Computed values

PBEsol+DMFT at 600 K with a fixed double counting gives 2H-BaCoO$_3$ [P6$_3$/mmc] (double counting: fixed, kelvin: 600) a smaller of the magnetic-ion shares of the valence and conduction band edge states in DMFT, taken as 0 when no gap exists or a wide band sets it of 0.0 %.
optB86b-vdW gives rhombohedral Hg$_3$Te$_2$Br$_2$ [R32] a density of 7.33 g/cm^3 and an E$_{hull}$ (compound itself excluded from the hull) of 34 meV atom⁻¹. When Hg3Te2Br2 (cubic, I213) is measured, the density is 7.59 g/cm³ (calculated from X-ray cell).
QSGW gives orthorhombic SnO [Pca2$_1$] a calculated bandgap of 3.43 eV. Experiment gives SnO (P4/nmm) a band gap of 0.7 eV.
r2SCAN+U predicts that trigonal LiCrVF$_6$ [P$\bar{3}$1c] has a density of 3.89 g/cm^3 and an E$_{hull}$ (compound itself excluded from the hull) of 15 meV atom⁻¹.
r²SCAN gives Ta4O7Cl5 [Cmmm] a net magnetic moment μ of 0.00 μB/atom.
r²SCAN gives tetragonal ZrOTe [P4/nmm] a V/N of 20.7 A^3/atom.
PBE gives rhombohedral CsBaLuI$_6$ [R3] a net magnetic moment μ of 0.00 μB/atom.
r2SCAN+U predicts that tetragonal ZnNiO$_2$ [P4/mmm] has a site magnetic moment (max.) of 1.67 μ_B, a μ$_{0M}$ of 0.00 T and a min(E$_{non}$-FM) − E$_{FM}$ of -112 meV per magnetic atom.
r²SCAN gives NaCaPt2As2 [Pmc21] a density of 7.99 g/cm^3, a cohesive energy (E$_{coh}$) of 4.22 eV/atom and a density of states at the Fermi energy of 0.343 per eV per atom.
r²SCAN predicts that cubic NaSrFe$_2$O$_6$ [Fm$\bar{3}$m] has a net magnetic moment μ of 0.78 μB/atom.
r²SCAN gives tetragonal Li$_3$TlHg$_2$Te$_4$ [I$\bar{4}$m2] an E$_{form}$ of -0.65 eV/atom.
r²SCAN predicts that monoclinic Cs$_2$K$_2$IrO$_4$ [C2/m] has an E$_{form}$ of -1.36 eV/atom.
r²SCAN predicts that orthorhombic Ca$_2$MnCuSi$_2$ [Pccm] has a calculated bandgap of 0.00 eV.
HSE06 gives tetragonal Ca$_2$MgWO$_6$ [I4/m] a calculated minimum direct band gap of 4.77 eV, a density of 5.51 g/cm^3 and an E$_{hull}$ (compound itself excluded from the hull) of 32 meV atom⁻¹.
r²SCAN predicts that orthorhombic CrNiSi [Pnma] (NSP calculation) has a density of 6.76 g/cm^3, a cohesive energy (E$_{coh}$) of 4.48 eV/atom and a density of states at the Fermi energy of 1.12 per eV per atom.
r²SCAN gives monoclinic NaLi$_5$B$_2$N$_4$ [P2/c] a net magnetic moment μ of 0.00 μB/atom.
the free ion's multiplets predicts that orthorhombic NaEuTiO$_4$ [Cmcm] has an effective paramagnetic moment μ$_{eff}$ of the isolated f-electron ion at 300 K of 3.1 μ_B.
r2SCAN+U gives rhombohedral Ni$_6$V$_2$O$_{11}$ [R$\bar{3}$] a density of 4.67 g/cm^3.
r²SCAN gives monoclinic La$_2$Ni$_2$I [C2/m] a net magnetic moment μ of 0.05 μB/atom.
r2SCAN+U predicts that triclinic Cs$_3$V$_7$O$_{16}$ [P1] has a V/N of 15.7 A^3/atom.
r²SCAN predicts that cubic Zr$_3$Pt$_2$Al [Fd$\bar{3}$m] has an E$_{form}$ of -0.93 eV/atom.
PBE gives cubic YOs$_2$ [Fd$\bar{3}$m] a density of 14.32 g/cm^3, a cohesive energy (E$_{coh}$) of 7.26 eV/atom and a density of states at the Fermi energy of 1.17 per eV per atom.
r2SCAN+U predicts that monoclinic Ni$_5$O$_8$ [C2/m] has an E$_{form}$ of -0.88 eV/atom.
PBE gives tetragonal CaRu$_2$As$_2$ [I4/mmm] a V/N of 18.4 A^3/atom.
HSE06 gives Zn2NBr [Ima2] a calculated bandgap of 2.98 eV. In the lab, Zn2NBr (Pna21) shows a band gap of 3.28 eV.
r2SCAN+U gives trigonal BaFe$_2$Si$_2$O$_8$ [P31m] a net magnetic moment μ of 0.00 μB/atom.
r2SCANh predicts that cubic NaLi$_2$Sb [Fm$\bar{3}$m] has a V/N of 19.6 A^3/atom.
r²SCAN gives cubic GdMg$_6$Ag [Fm$\bar{3}$m] a density of 3.64 g/cm^3, an E$_{hull}$ (compound itself excluded from the hull) of 154 meV atom⁻¹, a cohesive energy (E$_{coh}$) of 2.11 eV/atom and a density of states at the Fermi energy of 0.38 per eV per atom.
r²SCAN gives Cs2NaTaS4 [P21/m] an E$_{form}$ of -1.50 eV/atom.
r²SCAN gives tetragonal BaPbTi$_2$O$_6$ [P4mm] a density of 6.85 g/cm^3, an E$_{hull}$ (compound itself excluded from the hull) of 6 meV atom⁻¹ and a cohesive energy (E$_{coh}$) of 6.10 eV/atom.
r2SCAN+rVV10 predicts that orthorhombic NaAg$_2$SI [Amm2] has a density of 5.53 g/cm^3, an E$_{hull}$ (compound itself excluded from the hull) of 59 meV atom⁻¹ and a cohesive energy (E$_{coh}$) of 2.99 eV/atom.
PBE predicts that cubic TaOsGe [F$\bar{4}$3m] has a net magnetic moment μ of 0.00 μB/atom.